Simulation summary

Calculations on AlCuP₄Si₂ (Pmn2₁) with r2SCAN yield a cell volume per atom of 18.5 Å³ per atom. With PET-MAD, harmonic (on a structure that the potential relaxed and DFT didn't), we obtain for F₃Li₈O (R3̄m) a minimum optical mode frequency at Γ from a machine-learning force field (MLFF, imaginary modes negative) of 179 cm-1, a highest zone-centre mode wavenumber from an ML force field neglecting LO/TO splitting of 573 cm-1, a lowest phonon frequency at cell-doubling wavevectors from a machine-learning potential (negative if imaginary) of 62 cm-1, a most negative phonon frequency (MLIP, 0 if no imaginary modes) of 0 cm-1, an upper limit of the phonon spectrum predicted by an ML potential of 573 cm-1 and a mean phonon frequency ⟨ω⟩ (MLIP) of 327 cm-1. Calculations on Ca2Rh3P (R-3m) with r2SCAN yield a net magnetization of 0.00 μB per atom. With r2SCAN, of the electrons alone, at long wavelengths, we obtain for ClNbO₄ (Pc) a birefringence magnitude of 0.318 and a refr. index of 2.110. Calculations on B₂Ir₂Ti₃ (Cmmm) (wavelength: 633, thickness: 10) with r2SCAN, from the optical spectrum yield an intraband plasma energy ħω_p of 4.38 eV. With an optimally tuned hybrid (PBE-based, with a spin-orbit correction), we obtain for O₃Rb₂Sn₂ (R3̄m) a min. direct gap minus Eg (optimally tuned hybrid DFT) of 0.00 eV. With an independent-particle absorption spectrum (r2SCAN+rVV10, shifted to HSE06's gap), we obtain for Ge₂O₅Rb₂ (R32) (gap: HSE06, wavelength: 589, thickness: 500) a calculated offset of the absorption edge above Eg of 0.32 eV, a n(589 nm) of 1.61 and a birefringence value (Δn) at λ = 589 nm of 0.031. With r2SCAN+rVV10, we obtain for NaAlS2 (I4/mcm) a formation energy of -1.38 eV per atom. Calculations on CdInAlTe4 (I-4) with DD-RSH-CAM with spin-orbit coupling yield a calculated minimum direct energy gap less the fundamental gap with the dielectric-dependent range-separated hybrid DD-RSH-CAM of 0.00 eV. With r2SCAN, we obtain for LiLa4Y (P63/mmc) a net magnetization of 0.00 μB per atom. Calculations on YbNi2Ge2 (I4/mmm) with r2SCAN yield a formation energy of -0.63 eV per atom. Calculations on GePdS (P2₁3) with r2SCAN (remark: without LO-TO splitting) yield a highest Γ-point phonon frequency of 336 cm-1. Calculations on AsNb₃O₁₆Y₄ (P2) with r2SCAN+rVV10 yield a formation energy of -3.31 eV per atom. Calculations on Cd₂Na₃Pb₂Tb (Fmm2) with r2SCAN (remark: 4f moments left out) yield a net magnetization of 0.00 μB per atom. With a learned potential, quasi-harmonic to first order, on a structure that the potential relaxed and DFT didn't, we obtain for Ba2Mg17 (R-3m) an orientationally averaged coefficient of linear thermal expansion α at 300 K from a machine-learned interatomic potential of 20.2 ×10⁻⁶ K⁻¹, an average Grüneisen parameter at 300 K from a machine-learning potential of 1.30, a (∂P/∂T)_V at 300 K from a machine-learned interatomic potential of 1.93 MPa/K, a linear thermal expansion coefficient along the a axis at 300 K from a machine-learning potential of 19.1 ×10⁻⁶ K⁻¹, a coefficient of thermal expansion in the b direction at 300 K calculated with a machine learning interatomic potential of 19.1 ×10⁻⁶ K⁻¹ and a thermal expansion coefficient along the c axis at 300 K from a machine-learned potential of 22.5 ×10⁻⁶ K⁻¹. Calculations on P₂Pd₆Pt₉ (R3̄) with r2SCAN yield an avg. imaginary dielectric constant from band-to-band transitions (800–2500 nm) of 56.0, a ⟨σ_abs⟩/V over the 700–1350 nm band for a small sphere in H₂O of 3.5 μm² per μm³ and a ⟨σ_abs⟩/V over the 400–700 nm band for a small sphere in H₂O of 14.8 μm² per μm³. Calculations on Cu₂H₂Pd (P3̄m1) with r2SCAN yield a net magnetization of 0.00 μB per atom. With r2SCAN+rVV10, we obtain for N₂Sr₄Te (P2/m) a ρ_calc of 4.17 g/cm³, a decomposition energy (negative if stable) of 92 meV atom⁻¹ and a cohesive energy of the solid of 3.89 eV per atom. Calculations on PdSSe (Cc) with TASK yield a calculated difference between the minimum direct gap and the fundamental gap with the TASK functional of 0.22 eV. With DD-RSH-CAM with spin-orbit coupling, we obtain for I₃NZnZr (Pmmn) a calculated Eg of 2.35 eV. With HSE06, we obtain for Y2Po3O9 (C2) a calculated Eg of 3.09 eV. With r2SCAN, we obtain for SrIrP (P213) a formation energy of -1.13 eV per atom. Calculations on rock-salt TeY (Fm3̄m) with r2SCAN+rVV10 yield a ρ_calc of 6.20 g/cm³, a decomposition energy (negative if stable) of 34 meV atom⁻¹, a cohesive energy of the solid of 4.95 eV per atom and an electronic density of states at the Fermi level N(EF) of 0.57 per eV per atom. With r2SCANh, we obtain for GaNbO₆Sr₂ (I4/m) a calculated Eg (direct) of 4.80 eV and a ρ_calc of 5.92 g/cm³. In the lab, it shows a band gap of 3.8 eV (powder, diffuse reflectance). Calculations on CaCdMg (Imma) with PBEsol yield a formation energy of -0.26 eV per atom. Calculations on B₂O₆SbTl (R3̄) with PBEsol yield a cell volume per atom of 13.3 Å³ per atom. With r2SCAN, we obtain for BLaNRe (P4/nmm) a formation energy of -0.93 eV per atom. Calculations on Be₂P₃Sc₂ (R3̄m) with isotropic Eliashberg theory in PBEsol yield a superconducting transition temperature from isotropic Eliashberg theory of 0.0 K. Calculations on C15 Laves phase BaPt₂ with r2SCAN yield a ρ_calc of 13.74 g/cm³, a cohesive energy of the solid of 5.33 eV per atom and an electronic density of states at the Fermi level N(EF) of 0.46 per eV per atom. Calculations on Cl₆Li₃Tl (C2) with r2SCAN, of the electrons alone, at long wavelengths yield a birefringence magnitude of 0.031 and a refr. index of 1.831. With DD-r2SCANH, we obtain for Ca₂N₃NaSi (C2/m) an excess of the smallest direct bandgap over the fundamental bandgap at the DD-r2SCANH level of 0.15 eV. With r2SCAN+rVV10, we obtain for Cu₂GeO₄Zn (Pmn2₁) a formation energy of -1.20 eV per atom.